Calculated properties

Compound & Space group & Case & observed & Theory & Remark & Result \\
\hline
SnCrCu2S4 & I-42m, No. 121 & - & - & PBEsol & - & density of states within about 0.2 eV of the Fermi level 0.393 states/eV per atom; spin polarisation near the Fermi level 72.51 %; largest spin moment on one atom 2.155 μB \\
Ag3CsS2 & C2/m, No. 12 & - & volume = 24.09 Å³/atom (diffraction) & r²SCAN & - & volume 24 Å³/atom \\
MnMoSr2O6 & P4/mmm, No. 123 & - & - & PBE & doubtful & theoretical band gap 0.0 eV \\
HfAl6SrO12 & C2, No. 5 & - & - & PBE & - & lattice constant a 10.36 Å; lattice constant b 9.132 Å; lattice constant c 5.902 Å; density 4.046 g/cm³; mean distance to the nearest neighbour 1.811 Å; β of the conventional cell 114.3 ° \\
MgSnZn2O4 & P-42m & - & - & GLLB-SC & doubtful & hole mass (harmonic mean over directions) 2.035 m_e \\
lithium niobate & C2/m, No. 12 & - & LiNbO3 (rhombohedral, R3c): formation enthalpy = -1342 kJ/mol (powder, 298 K, oxide melt solution calorimetry with thermochemical cycle) & PBE & doubtful: it includes the strain energy of another functional's geometry & formation energy -2.5 eV/atom \\
Be3HgS4 & P3m1, No. 156 & - & - & SevenNet-0 (machine-learned potential) & - & shear modulus (Hill average) 32.07 GPa; Young's modulus (Hill average) 83.13 GPa; elastic constant C11 103.8 GPa; elastic constant C12 37.25 GPa; elastic constant C13 46.97 GPa; elastic constant C33 155.4 GPa \\
Li2SbNbO6 & R-3 & - & - & GLLB-SC & - & theoretical band gap 5.2 eV \\
Ni3CoSi8 & Pmmm, No. 47 & +1% biaxial strain in the (001) plane & - & PBE & - & lattice constant a 3.868 Å; lattice constant b 5.454 Å; lattice constant c 7.600 Å; density 4.761 g/cm³; mean distance to the nearest neighbour 2.334 Å; shortest distance from Co to its first shell of neighbours 2.317 Å \\
Cd2ZnTe3 & P3m1 & - & - & PET-OMAD-S (machine-learned potential) & - & bulk modulus 43 GPa \\
ordered W0.5Mo0.5N & Pmc2_1, No. 26 & - & - & PBE & - & density of states within about 0.2 eV of the Fermi level 0.378 states/eV per atom \\
WMoSe4 & Pmma & +1% biaxial strain in the (100) plane & - & GFN1-xTB (tight binding) & - & volume 20 Å³/atom \\
VGeSi & Fdd2, No. 43 & -0.75% uniaxial strain along [100] & - & r²SCAN & - & volume 13 Å³/atom \\
MnPdTi2O6 & R3 & on the lattice of MnNiTi2O6 & - & PBEsol & - & mean distance to the nearest neighbour 1.913 Å; mean distance from the Pd site to its 6 nearest neighbours 2.188 Å \\
VHf3S8 & P-3m1, No. 164 & - & - & rVV10 & - & lattice constant a 3.598 Å; lattice constant c 23.10 Å; density 5.404 g/cm³; mean distance to the nearest neighbour 2.529 Å; shortest distance from Hf to its first shell of neighbours 2.554 Å; longest distance from Hf to its first shell of neighbours 2.554 Å \\
Sn2Pb2S2TeSe & Pmm2, No. 25 & - & - & PET-MAD-S 1.6 (machine-learned potential) & - & volume 30 Å³/atom \\